DFT results

Crystal & Symmetry & Case & lab value & Method & Remark & Magnetization M [μ_B/atom] \\
\hline
Sr2FeNbO6 & P4/mmm & +4.5% biaxial strain in the (110) plane, other dimensions held & - & GGA-PBEsol & - & 0.43 \\
Ga$_{4}$Fe$_{2}$WNbGe$_{4}$ & I$\bar{4}$2m & - & - & GGA-PBE & not the ground state & 0.31 \\
NiPtPdMn & Pmmm & at a pressure of 8 GPa & - & DFT-LDA & - & 1.14 \\
CrN & I4/mmm & biaxially strained by +2.4% in the (001) plane, cell otherwise fixed & - & GGA-PBEsol & - & 0.00 \\
PbBiFeTiO6 & Imm2 & -1.5% biaxial strain in the (100) plane & - & LAK & - & 0.50 \\
FeMgO$_{3}$ & R$\bar{3}$ & - & - & rev-vdW-DF2 & - & 0.40 \\
Mo3ReS8 & P-6m2 & - & - & PBE+D3(BJ) & - & 0.02 \\
PtMnSr$_{2}$O$_{6}$ & P4/mmm & - & - & GGA-PBE & - & 0.32 \\
IrRuLi$_{4}$O$_{6}$ & C2 & (010) biaxial strain, ε = +2.4% & - & GGA-PBEsol & - & 0.25 \\
MnHgS$_{2}$ & Cm & (001) biaxial strain, ε = -2.4% & - & RPBE & - & 0.00 \\
TlFe$_{3}$Te$_{3}$ & P6$_{3}$/m & - & - & r²SCAN & - & 0.98 \\
PtVS$_{2}$Se$_{2}$ & C2/m & - & - & PBE+D3(BJ) & - & 0.19 \\
Sn$_{3}$Co$_{2}$Fe & Cmmm & +1% uniaxial strain parallel to [100] & - & GGA-PBEsol & - & 0.27 \\
FeSnGe & Ima2 & spins antiparallel between neighbouring (110) planes & - & r²SCAN & - & 0.00 \\
H2CoO2 & P-3m1 & +1.6% biaxial strain in the (0001) plane & - & HSE & - & 0.60 \\
L10 FeNi & P4/mmm & at a pressure of 10 GPa & Fe0.5Ni0.5 (alloy, Fm-3m) at ambient pressure: saturation moment per atom 1.69 μB (experimental value quoted from Swartzendruber et al.) & PW91 & - & 1.62 \\